First-principles data

With SevenNet-0 (machine-learned potential), we obtain for SrRuPt intermetallic (Imma, No. 74) (remark: without LO-TO splitting) a highest phonon wavenumber at q = 0 (without LO–TO splitting) of 199 cm⁻¹.

With DFT (PBEsol), we obtain for RbO₃Br (R3m, No. 160) (remark: without LO-TO splitting) a highest phonon wavenumber at q = 0 (without LO–TO splitting) of 773 cm⁻¹.

Calculations on hcp Ni (P63/mmc) (-0.8% biaxial strain in the (11-20) plane) with DFT (PBEsol) (remark: without LO-TO splitting) yield a highest phonon wavenumber at q = 0 (without LO–TO splitting) of 316 cm⁻¹.

With DFT (PBEsol), we obtain for wurtzite InN (remark: without LO-TO splitting) a highest phonon wavenumber at q = 0 (without LO–TO splitting) of 560 cm⁻¹. Experimentally, InN (F-43m) has a highest zone-centre phonon of 457 cm⁻¹ (film, Raman scattering).